Computed values

According to SevenNet-l3i5 (machine-learned potential), ordered Ga0.25Al0.75P0.75As0.25 in P3m1 has a volume of 21.4 Å³/atom.
According to DFT (PBEsol), WMn2Si in Fm-3m has a volume of 11.8 Å³/atom.
At the HSE06 hybrid DFT level, NiPdMg2 in P4/mmm shows a volume of 14.8 Å³/atom.
At the PET-OMAD-S (machine-learned potential) level, InCu3Mg4 in P4/mmm (remark: doubtful: it relaxed to a cell whose proportions differ from the given one's by over 8%) shows a volume of 16.7 Å³/atom.
According to HSE06 hybrid DFT, ordered PbS0.4Se0.4Te0.2 in R3m (-1% uniaxial deformation along [0001]) has a volume of 29.1 Å³/atom.
According to GFN1-xTB (tight binding), ordered Sn0.4Si0.4Ge0.2 in R3m (-0.8% uniaxial deformation along [0001]) has a volume of 26.4 Å³/atom.
According to r2SCAN meta-GGA, Hg4SSeTe2 in R3m has a volume of 31.5 Å³/atom.
At the BEEF-vdW level, Be2FrBO3F2 in R32 (+1% (0001) biaxial strain) shows a volume of 15.0 Å³/atom.
At the r2SCAN meta-GGA level, LuMoN3 in Cmcm shows a volume of 13.0 Å³/atom.
At the r2SCAN meta-GGA level, AlGaCuRu in F-43m shows a volume of 13.2 Å³/atom.
At the LDA+SOC level, Y6Sb3Te2Se in C2/m shows a volume of 26.8 Å³/atom.
According to DFT-LDA, AgMgCl3 in P-31m has a volume of 20.7 Å³/atom.
At the DFT (PBEsol) level, Al5ScN6 in P-4m2 (+0.8% (110) biaxial strain) shows a volume of 11.1 Å³/atom.
According to optB88-vdW, orthorhombic SiS2 (-1.5% uniaxial deformation along [010]) has a volume of 24.3 Å³/atom. As measured, unstrained SiS2 (Ibam) has a volume of 24.65 Å³/atom (diffraction).
According to PET-MAD-S 1.6 (machine-learned potential), YAgK2I6 in R3 has a volume of 41.6 Å³/atom.
At the DFT (PBEsol) level, ordered HgGe0.5Si0.5As2 in I-4 shows a volume of 24.5 Å³/atom.